hexagonal close-packed thulium was studied in PBE0 (remark: 4f moments left out), where its net magnetic moment μ equals 0.68 μ_B/atom. In the lab, it shows a saturation moment per atom of 7.14 μB (low-temperature saturation magnetization).

Au2Ba6InRh (R3, no. 146) was studied in r²SCAN, where its net magnetic moment μ equals 0.02 μ_B/atom.

Ba2GdO6Pu (Fm-3m, no. 225) was studied in r²SCAN, where its net magnetic moment μ equals 0.00 μ_B/atom.

Within r2SCAN+U, Ba2F14Fe2Zn (Pc, no. 7) is found to have a net magnetic moment μ of 0.42 μ_B/atom.

Within r²SCAN, K2CrF8 (C2/m) is found to have a net magnetic moment μ of 0.00 μ_B/atom.

Br6CsNpSr (Cc, no. 9) was studied in r2SCAN+rVV10, where its net magnetic moment μ equals 0.44 μ_B/atom.

CoPdTe6 (P-1) was studied in r²SCAN, where its net magnetic moment μ equals 0.00 μ_B/atom.

Within r²SCAN, C3N3RuSr3 (P63/m, no. 176) is found to have a net magnetic moment μ of 0.00 μ_B/atom.